Calculated properties

crystal, space group, case, functional, remark, magnetic moment [μB per atom], observed
CoCuZnAl, Cmm2, -, AM05, -, 0.1, -
perovskite YRuO₃, -, "+2.4% biaxial strain parallel to (010), zero out-of-plane strain", HSE06, -, 0.2, -
BaMnNiSbAs, C2221, -, PBEsol+SOC, -, 0.6, -
tetragonal Fe₃Cu, "I4/mmm, No. 139", -, PBEsol, -, 1.8, -
Ni7Au, Fm-3m, -, PBEsol, -, 0.5, -
triclinic Mn₃HgTe₄, "P1, No. 1", [010] axis strained uniaxially by +3%, PBEsol, -, 0.0, -
CaNiC, P42/mmc, on the lattice of CaNiN, SOGGA, -, 0.0, -
orthorhombic Ca₂Au₂CoNiP₄, "C222, No. 21", -, r2SCAN+rVV10, -, 0.2, -
CsNdO2, R-3m, at 8 GPa, vdW-DF2, doubtful: the cell isn't fully relaxed, 0.8, -
tetragonal Ca₂Mn₃As₂O₂, "I-4m2, No. 119", -, PBEsol, -, 0.4, -
CuBi2MnO6, C2/m, -, optB88-vdW, not the ground state, 0.3, -
hexagonal vanadium(IV) telluride, "P-6m2, No. 187", under biaxial strain of -1% in the (0001) plane, LDA, -, 0.3, -
rhombohedral MoSbF₆, "R-3, No. 148", -, r2SCAN+rVV10, -, 0.4, -
ScCo3Al4, Im-3m, -, PBEsol+SOC, -, 0.1, -
cubic VRuAuZn, "F-43m, No. 216", -, optB88-vdW+SOC, -, 0.3, -
tetragonal Fe₄Pt₅, "I4/mmm, No. 139", -, HISS, -, 1.8, -
HfZrMn4, F-43m, "+1% uniaxial strain along [110], other dimensions held", HSE06, -, 1.8, -
tetragonal Rb₂CrF₅, "P4/mmm, No. 123", -, PBEsol, -, 0.0, -
orthorhombic CrIr₅, "Cmmm, No. 65", -, r2SCAN, doubtful: two programs disagree under PBEsol, 0.2, -
cubic NiRu, "Pm-3m, No. 221", fixed NiMn cell, PBEsol, -, 0.0, -
trigonal Ni₃Co₂Cu, "P-3m1, No. 164", fixed Ti₃Co₂Cu cell, MS1, -, 1.0, -
monoclinic CoPt₃, "C2/m, No. 12", -, r2SCAN, -, 0.8, Co0.25Pt0.75 (Pm-3m): saturation moment per atom = 0.61 μB
tetragonal BaMnGe, "P4/nmm, No. 129", -, r2SCAN, -, 1.4, -
cubic ZrCoCuZn, "F-43m, No. 216", -, r2SCAN, -, 0.4, -